Calculated properties

crystal, symmetry, system, functional, calculated band gap [eV], experiment
Pd2Te3, No. 167, "(10-11) surface, 5.8 Å thin film", HSE06, 0.00, -
USi3, No. 221, "(311) surface, 12.0 Å thin film", HSEsol, 0.00, "bulk USi3 (Pm-3m): band gap 0 eV (a metal, no gap)"
La3GeS2, No. 164, "(11-20) surface, 8.5 Å thin film", LDA, 0.00, -
MoAlGe, No. 42, -, r2SCAN, 0.00, -